DFT results

Calculations on cubic Laves phase Pt2La with GGA-PBE yield a density of states within about 0.2 eV of the Fermi level of 0.374 states/eV per atom. With GGA-PBEsol, we obtain for HfSiSe in P4/nmm a density of 8.996 g/cm³, a mean distance to the nearest neighbour of 2.661 Å, a lattice constant a of 3.578 Å, a lattice constant c of 8.236 Å and a mean distance from the Se site to its 5 nearest neighbours of 2.782 Å. Experiment gives HfSiSe (P4/nmm) a density of 8.65 g/cm³ (tetragonal, X-ray density) and a = 3.63, c = 8.32 Å (diffraction). Calculations on SrZn2As2 in P-3m1, No. 164 with GGA-PBEsol yield a volume of 21.9 Å³ per atom. With PET-OMat-S (machine-learned potential), we obtain for rock-salt yttrium monoselenide a volume of 24.0 Å³ per atom. In the lab, YSe (Fm-3m) shows a volume of 23.76 Å³/atom (diffraction). With GGA-PBEsol, we obtain for zincblende magnesium telluride a mean electron effective mass of 0.17 electron masses. With HSE06@PBE, we obtain for PbAs2O6 in P-31m (on the lattice of PbSb2O6) a theoretical smallest direct gap of 2.236 eV. Calculations on α-molybdenum diboride in P6/mmm, No. 191 with GGA-PBEsol yield a volume of 8.6 Å³ per atom. As measured, it has a volume of 8.36 Å³/atom (diffraction). Calculations on TaMo2 in I4/mmm with GGA-PBE yield a volume of 16.5 Å³ per atom.